{"compound": "Cr2Mn3Al", "space_group": "P4/mmm, No. 123", "method": "RPA@r2SCAN", "ΔE_f [eV atom⁻¹]": -0.12}
{"compound": "HfTiIr2", "space_group": "Pmma, No. 51", "system": "2 + 2 superlattice", "method": "PBEsol", "average DOS within approximately ±0.4 eV of the Fermi level [states/eV per atom]": 0.811}
{"compound": "Y4AgAuMg2", "space_group": "P4/mmm, No. 123", "system": "1 + 1 superlattice", "method": "MS-PBEl", "average DOS within approximately ±0.4 eV of the Fermi level [states/eV per atom]": 0.862}
{"compound": "Cd4MgHgSe4Te2", "space_group": "Pmm2, No. 25", "system": "1 + 1 superlattice", "method": "r2SCAN", "directionally averaged hole effective mass (harmonic mean) [m₀]": 0.290}
{"compound": "Sr2InSi", "space_group": "Amm2, No. 38", "method": "PBEsol+SOC", "average DOS within approximately ±0.4 eV of the Fermi level [states/eV per atom]": 0.461}
{"compound": "FePd2Cu", "space_group": "P4/mmm", "method": "PBEsol", "lattice constant a [Å]": 2.720, "length of lattice vector c [Å]": 7.092, "ρ [g/cm3]": 10.52, "nearest-neighbor distance averaged over all atoms [Å]": 2.613, "mean interatomic distance between copper and its 12 nearest neighbouring atoms [Å]": 2.655}
{"compound": "W4BC", "space_group": "Pca21, No. 29", "system": "2 + 2 superlattice", "method": "PET-MAD-S 1.6 (machine-learned potential)", "compression modulus [GPa]": 307}
{"compound": "Pd", "space_group": "Im-3m", "method": "LDA", "calculated band gap [eV]": 0.00, "lab value": "Pd (Fm-3m): band gap 0 eV (a metal, no gap)"}
{"compound": "Be4CoAl", "space_group": "F-43m", "method": "LDA", "photon energy at which the absorption coefficient reaches 10 μm⁻¹ [eV]": 0.933, "reflectivity R(λ = 589 nm) [%]": 47.95, "real refractive index (589 nm)": 4.081, "extinction coefficient k at 589 nm": 2.356, "real refractive index (193 nm)": 1.701, "extinction coefficient k at 193 nm": 2.377}
{"compound": "PdPtSi", "space_group": "P4/nmm, No. 129", "system": "1 + 1 superlattice", "method": "PET-OMat-S (machine-learned potential)", "compression modulus [GPa]": 172}
{"compound": "Cu2AlGaTe4", "space_group": "I-4", "system": "1 + 1 superlattice", "method": "HSE06", "volume [Å³ per atom]": 27.6}
{"compound": "In2AsP", "space_group": "P4/nmm, No. 129", "system": "2 + 2 superlattice", "method": "PBEsol", "volume [Å³ per atom]": 21.5}
{"compound": "BaSrTi2O6", "space_group": "Pmm2, No. 25", "system": "2 + 2 superlattice", "method": "PBEsol", "volume [Å³ per atom]": 12.2}
{"compound": "Y4C2SeS", "space_group": "R3m, No. 160", "system": "1 + 1 superlattice", "method": "PET-OMat-S+D3(BJ) (machine-learned potential)", "ΔE_f [eV atom⁻¹]": -1.29}
{"compound": "ZrGa2-type TiAl2", "method": "optB88-vdW", "remark": "doubtful: it includes the strain energy of another functional's geometry", "ΔE_f [eV atom⁻¹]": -0.44}
{"compound": "A15 Mo3Ir", "method": "optB88-vdW", "remark": "doubtful: it includes the strain energy of another functional's geometry", "ΔE_f [eV atom⁻¹]": -0.07}
{"compound": "CoSn2", "space_group": "I4/mcm, No. 140", "method": "MACE-MPA-0 (machine-learned potential)", "volume [Å³ per atom]": 18.6, "lab value": "volume 18.42 Å³/atom (diffraction)"}
{"compound": "Zr3Sn", "space_group": "P63/mmc, No. 194", "method": "PBEsol", "reflectivity R(λ = 589 nm) [%]": 54.60, "real refractive index (589 nm)": 3.039, "real refractive index (193 nm)": 1.398, "extinction coefficient k at 193 nm": 2.563}
{"compound": "LaPdGe2Si", "space_group": "I4mm, No. 107", "method": "PBEsol", "average DOS within approximately ±0.4 eV of the Fermi level [states/eV per atom]": 0.282}
{"compound": "BeAlGaTe4", "space_group": "I-4", "system": "1 + 1 superlattice", "method": "PET-OMat-S+D3(BJ) (machine-learned potential)", "volume [Å³ per atom]": 27.9}
{"compound": "Fe2RuRhPt2", "space_group": "P4mm, No. 99", "system": "1 + 1 superlattice", "method": "PET-OMat-S (machine-learned potential)", "remark": "not the ground state", "volume [Å³ per atom]": 13.3}
{"compound": "Ti2MoCo", "space_group": "P4/mmm, No. 123", "method": "LDA", "magnetic moment [μB/atom]": 0.00}
{"compound": "BaSrOTe", "space_group": "Pma2, No. 28", "system": "2 + 2 superlattice", "method": "MACE-MPA-0+D3(BJ) (machine-learned potential)", "volume [Å³ per atom]": 29.4}
{"compound": "SbP5", "space_group": "Cm", "method": "PBEsol", "mean interatomic distance between phosphorus and its 2 nearest neighbouring atoms [Å]": 2.310}